Al5InAsSb5 in P3m1 (6 GPa) was studied in PET-OMat-S+D3(BJ) (machine-learned potential) (remark: without LO-TO splitting), where its highest optical phonon frequency at Γ equals 397 cm⁻¹. Within WC, KTaO3 in Pm-3m is found to have a computed band-gap energy of 2.00 eV. When KTaO3 (Pm-3m) is measured, the band gap is 3.5 eV (n-type). Cd4MgSeTe4 in Imm2 was studied in DFT (PBEsol), where its polycrystalline transverse sound velocity equals 1.603 km/s and its elastic Debye temperature θD equals 168.1 K. Within PET-MAD-S 1.6 (machine-learned potential), NbSe in P6_3/mmc (lattice fixed to that of NbS) (remark: without LO-TO splitting) is found to have a highest optical phonon frequency at Γ of 302 cm⁻¹. Within PET-OMat-S (machine-learned potential), ScYO3 in R32 is found to have a mean atomic volume of 13.3 Å3/atom. Within TASK, SnCuLa in P6_3mc is found to have a computed band-gap energy of 0.00 eV. Within PBEsol+SOC, InRh2Ru in Fm-3m is found to have a DOS within ~0.2 eV of EF of 1.486 states/eV per atom, a maximum site-projected spin moment of 1.716 μ_B and a magnitude of the largest atomic orbital magnetic moment of 0.105 μ_B. Within rVV10, MoW3Se8 in P-6m2 (under biaxial strain of +2.4% in the (0001) plane, other dimensions fixed) is found to have a computed Eg^dir of 0.947 eV. Within BEEF-vdW, NbKTe2 in P6_3/mmc is found to have a harmonic average of the effective mass of holes over crystal directions of 0.753 m_0. Within hybrid DFT (HSE06), Cu2PdLa in R3m is found to have a computed band-gap energy of 0.00 eV. Within DFT (r2SCAN), CdZnSSe in Cm (1.5 GPa) is found to have a mean atomic volume of 23.5 Å3/atom. stannite ZnAg2SiSe4 in I-42m was studied in DFT (r2SCAN), where its volumetric mass density equals 5.373 g cm⁻³, its mean NN distance equals 2.408 Å, its cell parameter a equals 5.559 Å, its cell length c equals 12.50 Å and its average of the 4 shortest interatomic distances from the Se site equals 2.518 Å. Within DFT (PBEsol), KScF4 in P4/mmm (lattice fixed to that of ScAgF4) is found to have a lowest optical phonon frequency at Γ (imaginary shown as negative) of 154.1 cm⁻¹, a one-third of the trace of the high-frequency dielectric tensor of 2.559, a mean long-wavelength refractive index of 1.600 and a ne − no of -0.062. Pb3HgS3Se in Pmmm was studied in optB88-vdW, where its computed band-gap energy equals 0.00 eV. Within SG4, In4La4SeS in C2/m is found to have a formation energy from the elements of -1.11 eV per atom. Ba3Y4O9 in R-3 (on the lattice of Ba3In4O9) was studied in evGW0@r2SCAN, where its computed Eg^dir equals 5.411 eV. As measured, unstrained Ba3Y4O9 (R3) has a band gap of 5.59 eV (powder, diffuse reflectance).